DFT results

The (100) face of Cr₄Mo (space group I4/m, No. 87) (t_film = 6.5 Å) was studied in HSE06, where its calculated band gap equals 0.00 eV. A two-dimensional crystal of VHf₂S₂Se₄ (space group Cm, No. 8) (2L) was studied in vdW-DF2, where its calculated band gap equals 0.00 eV. Within PBEsol, a neutral Te(Se) center in Pb₂SeTe (space group Pmmn, No. 59) (periodic cell with 32 atoms) is found to have a calculated gap between the highest occupied and lowest unoccupied levels of 0.000 eV. A Bi(Sn) center in hexagonal SnTi₃ (1/6 substitution) was studied in LDA, where its DOS within ~0.4 eV of E_F equals 1.291 states/eV per atom. Bi substituting for Mg in AlB2-type MgB2 (space group P6/mmm) (6.25% Bi) was studied in TM, where its DOS within ~0.4 eV of E_F equals 0.218 states/eV per atom. Within PBEsol, NiCaSrSi₃ (space group P-62m, No. 189) is found to have an E_f of -0.55 eV/atom. Au3Ag7In2 (space group P3m1) was studied in MS1, where its DOS within ~0.4 eV of E_F equals 0.319 states/eV per atom. Within WC, Y2SiS (space group I41/amd) is found to have an E_f of -1.50 eV/atom. An Au(V) center in scheelite lutetium orthovanadate (1/4 substitution) was studied in r2SCANh+SOC, where its calculated largest energy gap near the Fermi level equals 2.302 eV and its calculated gap between the highest occupied and lowest unoccupied levels equals 2.302 eV. Experiment gives undoped LuVO4 (I41/amd) a band gap of 3.87 eV (luminescence excitation spectra). chalcopyrite silver indium telluride was studied in HSE06, where its calculated largest energy gap near the Fermi level equals 1.052 eV and its calculated gap between the highest occupied and lowest unoccupied levels equals 1.052 eV. In the lab, AgInTe2 (I-42d) shows a band gap of 0.96 eV (chalcopyrite). NiSc₅Mg₄ (space group P4/mmm, No. 123) was studied in PBEsol, where its lattice parameter a equals 3.201 Å and its lattice parameter c equals 20.77 Å. Within PBEsol, V substituting for W in Al2WO6 (space group P42/mnm) (1 in 4) (remark: doubtful) is found to have a M_tot per cell of 0.084 Bohr magnetons and a maximum atom-resolved spin moment of 0.017 Bohr magnetons. Within r2SCAN, a neutral Nᵢ center in Ga₂MnMo₃C₂ (space group P3m1, No. 156) (periodic cell with 32 atoms) is found to have a maximum host-atom displacement of 0.181 Å. Within HSE06+D3(BJ), a neutral V(Mo) center (site 2 of 4) in Mo₄S₇Te (space group Cm, No. 8) (relative to the pure elements, supercell of 24 atoms) (remark: doubtful: it includes the strain energy of another functional's geometry) is found to have an E_form of 6.04 eV. Ga3Al2N3As2 (space group Cm) was studied in r2SCAN, where its average bond length from As to its 4 closest atoms equals 2.365 Å. ZrTi2TaGe2 (space group P4mm) was studied in PBEsol, where its cell volume per atom equals 16.7 Å³/atom. GaNiV₄ (space group Cmmm, No. 65) was studied in LDA, where its DOS within ~0.2 eV of E_F equals 0.746 states/eV per atom. Bi substituting for Ti (8-fold site) in Ti5Si3 (space group P63/mcm) (1 in 30) was studied in PBEsol, where its energy of substitution equals 4.43 eV. GaAl₅Sr (space group P4mm, No. 99) was studied in r2SCAN, where its cell volume per atom equals 21.5 Å³/atom. Within r2SCAN+D3(BJ)-ATM, the (001) face of Ga₂Sr₂Ge (space group C2/m, No. 12) (t_film = 10.5 Å) (remark: doubtful: it includes the strain energy of another functional's geometry) is found to have an E_surf of 0.79 J/m2. Within HSE06, the (001) face of Pt₂YGe (space group Pnma, No. 62) (t_film = 8.3 Å) (remark: doubtful: it includes the strain energy of another functional's geometry) is found to have an E_surf of 1.42 J/m2. Within r2SCAN, the (001) face of CrSc₂C₂ (space group C2/m, No. 12) (t_film = 5.5 Å) is found to have an E_surf of 1.90 J/m2. A Bi(Zr) center (site 1 of 4) in Zr₄HfSe₇Te₃ (space group P3m1, No. 156) (doped with 8.33% bismuth) was studied in optB88-vdW (remark: doubtful: the average over energy may be far from the value at the Fermi level itself, and can even change the other way), where its DOS within ~0.4 eV of E_F equals 0.237 states/eV per atom. Within r2SCAN+rVV10, S substituting for N (next to 2 Hf and 4 Y) in Y4HfN5 (space group I4/m) (1 in 15) is found to have a DOS within ~0.4 eV of E_F of 0.163 states/eV per atom. AlIn₄As₃Sb₂ (space group R3m, No. 160) was studied in HSE06, where its DOS within ~0.2 eV of E_F equals 0.024 states/eV per atom. Within r2SCAN, Ni₂TiZrSi₂ (space group Amm2, No. 38) is found to have a cell volume per atom of 14.7 Å³/atom. Within LDA, ScMnAsO (space group P4/nmm) is found to have a DOS within ~0.4 eV of E_F of 0.489 states/eV per atom, a degree of spin polarisation around E_F of -11.14 % and a maximum atom-resolved spin moment of 1.740 Bohr magnetons. Within r2SCAN, the (11-20) face of La₂SrP (space group R3m, No. 160) (t_film = 4.1 Å) is found to have an average nearest-neighbour interatomic distance of 3.126 Å, a film thickness measured between the outermost atomic centers of 2.263 Å and a minimum distance between any two atoms of 2.799 Å. A neutral Re interstitial in MgAcReO6 (space group P312) (27-atom cell) was studied in r2SCANh, where its calculated gap between the highest occupied and lowest unoccupied levels equals 1.070 eV, its M_tot per cell equals 1 Bohr magnetons and its maximum atom-resolved spin moment equals 1.485 Bohr magnetons. Within HISS, the (110) face of In₈CuAgNi₂ (space group P422, No. 89) (t_film = 13.9 Å) is found to have a calculated band gap of 0.00 eV. Within r2SCAN, the (110) face of GaCoRhNb (space group F-43m, No. 216) (t_film = 10.7 Å) is found to have a DOS within ~0.2 eV of E_F of 0.409 states/eV per atom, a degree of spin polarisation around E_F of 19.34 % and a maximum atom-resolved spin moment of 1.563 Bohr magnetons. A neutral Alᵢ center in Al₈PAs₅Sb₂ (space group Pm, No. 6) (periodic cell with 48 atoms) was studied in PBEsol+D3(BJ), where its calculated largest energy gap near the Fermi level equals 0.527 eV and its calculated gap between the highest occupied and lowest unoccupied levels equals 0.000 eV.